Simulation summary

Fe2SbPSe6, 2D form by revPBE → magnetic moment 0.17 μB per atom
MnHgSSe (No. 156), at 1 GPa by DFT-PBE → magnetic moment 1.24 μB per atom
FePd (No. 156) by vdW-DF-C09 → magnetic moment 1.56 μB per atom; vs observed: Fe0.5Pd0.5 (alloy, Fm-3m): saturation moment per atom 1.586 μB
TiVO4 (No. 14), -0.5% biaxial strain in the (001) plane by DFT-r2SCAN → magnetic moment 0.17 μB per atom
VOCl, sheet, -2% biaxial strain in its plane by DFT-HSE06 → magnetic moment 0.67 μB per atom
Ru3Co6Cu5 (No. 156), +0.5% uniaxial strain along [0001] by DFT-PBEsol → magnetic moment 0.55 μB per atom
Ba2RuNbO6 (No. 123), +3% uniaxial strain along [110], other dimensions held by DFT (LDA) → magnetic moment 0.08 μB per atom
Ni9Pt2Pd (P4/mmm) by DFT-r2SCAN → magnetic moment 0.70 μB per atom
CoSbO3 (No. 99) by rev-vdW-DF2 → magnetic moment 0.00 μB per atom
HfTi2VS8 (No. 10) by DFT-PBE → magnetic moment 0.08 μB per atom
CuIn2SnO6 (P-6m2) by DFT-PBE → magnetic moment 0.11 μB per atom
MnZn3 (No. 221) by WC (remark: not the ground state) → magnetic moment 0.58 μB per atom